Computed values

Compound & Symmetry & Case & expt. & Method & Remark & Result \\
\hline
Sn$_{3}$PtS$_{7}$Se & #160 & - & - & PET-OMAD-S (machine-learned potential) & - & shear modulus (Hill average) 23.19 GPa; Young's modulus (Hill average) 57.71 GPa; elastic constant C11 63.36 GPa; elastic constant C12 18.96 GPa; elastic constant C13 22.22 GPa; elastic constant C33 90.29 GPa \\
Hf$_{2}$ZrTiO$_{8}$ & #21 & +1% (001) biaxial strain & - & PBEsol & - & volume 13.4 Å³/atom \\
BaSrZr$_{2}$O$_{6}$ & #63 & -1.6% (001) biaxial strain & - & r2SCAN & - & lattice constant a 8.170 Å; lattice constant b 8.232 Å; lattice constant c 8.412 Å; density 5.910 g/cm³; mean distance to the nearest neighbour 2.205 Å; shortest distance from O to its first shell of neighbours 2.072 Å \\
Pb$_{2}$Mg$_{2}$SeTe$_{3}$ & #47 & - & - & r2SCAN & - & calculated band gap 0.00 eV \\
ZnSnPAs & #156 & - & - & PBE+D3(BJ) & doubtful: it includes the strain energy of another functional's geometry & formation energy -0.12 eV/atom \\
In$_{5}$Al$_{2}$P$_{5}$Sb$_{2}$ & #160 & - & - & r2SCAN & - & formation energy -0.34 eV/atom \\
WS$_{2}$ & #194 & -2.4% (0001) biaxial strain & unstrained WS2 (P63/mmc): volume 17.68 Å³/atom (diffraction) & optB86b-vdW & - & volume 17.3 Å³/atom \\
Tl2ZnHgBr6 & P4/mmm & at 4.5 GPa & - & PBEsol & - & lattice constant a 5.141 Å; lattice constant c 10.26 Å; density 7.069 g/cm³; mean distance to the nearest neighbour 2.704 Å; mean distance from the Tl site to its 12 nearest neighbours 3.635 Å \\
CdHg4S5 & I-4m2 & - & - & B3LYP & - & calculated band gap 0.88 eV \\
CaHfO$_{2}$F$_{2}$ & #160 & - & - & PET-OMAD-S (machine-learned potential) & - & volume 12.0 Å³/atom \\
ZrN & #194 & -1.5% (11$\bar{2}$0) biaxial strain & unstrained ZrN (cubic, Fm-3m): density 7.3 g/cm³ (293 K) & r2SCAN & - & lattice constant a 3.158 Å; lattice constant c 5.406 Å; density 7.399 g/cm³; mean distance to the nearest neighbour 2.258 Å; shortest distance from Zr to its first shell of neighbours 2.258 Å; longest distance from Zr to its first shell of neighbours 2.288 Å \\
Cd$_{5}$HgS$_{6}$ & #156 & shear strain of +1.12% between the [0001] and [11$\bar{2}$0] directions & - & r2SCAN & - & hole mass (harmonic mean over directions) 0.373 m_e; energy relative to the unstrained cell 0.142 meV/atom; shear stress 0.159 GPa \\
LaAgO2 & P-6m2 & - & - & PBE & - & density of states at the Fermi level 0.046 states/eV per atom \\
PdNi$_{3}$Ge$_{4}$ & #6 & at p = 15 GPa & - & PET-OMat-S (machine-learned potential) & - & volume 13.1 Å³/atom \\
Tl & #194 & - & - & LDA & - & lowest optical phonon at the zone centre (negative if imaginary) 33.37 cm⁻¹ \\
Cu$_{2}$AsF & #115 & - & - & vdW-DF-cx & without LO-TO splitting & highest zone-center phonon frequency 291 cm-1 \\
ScP$_{2}$ & #191 & - & - & PBEsol & - & calculated band gap 0.00 eV \\
Nb$_{2}$CS$_{2}$ & - & 2D sheet, uniaxial Δa/a$_{0}$ = +3%, with a the shortest lattice vector & - & PBEsol & - & density of states within about 0.2 eV of the Fermi level 0.295 states/eV per atom; energy relative to the unstrained cell 9.900 meV/atom; uniaxial stress, positive in tension 6.014 N/m \\
ordered GeSe$_{0.75}$Te$_{0.25}$ & #6 & -1.2% (001) biaxial strain & - & rev-vdW-DF2 & - & volume 24.4 Å³/atom \\
Si$_{2}$GeO$_{6}$ & #21 & -1.2% (100) biaxial strain & - & PBEsol & - & energy relative to the unstrained cell 2.278 meV/atom; mean in-plane stress, positive in tension -1.901 GPa \\
Cu2CdSnO4 & I4mm & - & - & rev-vdW-DF2 & - & volume 12.7 Å³/atom \\
Cd3ZnTe2Se2 & Pm & -2.25% biaxial strain in the (001) plane & - & Stillinger-Weber (force field) & - & volume 28.5 Å³/atom \\
WMoSe2Te2 & P3m1 & - & - & optB88-vdW & without LO-TO splitting & highest zone-center phonon frequency 305 cm-1 \\
ordered Sc$_{0.8}$In$_{0.2}$N & #12 & -1% axial strain in the [010] direction & - & PBEsol & - & lattice constant a 10.55 Å; lattice constant b 3.162 Å; lattice constant c 7.805 Å; density 5.330 g/cm³; mean distance to the nearest neighbour 2.206 Å; shortest distance from In to its first shell of neighbours 2.299 Å \\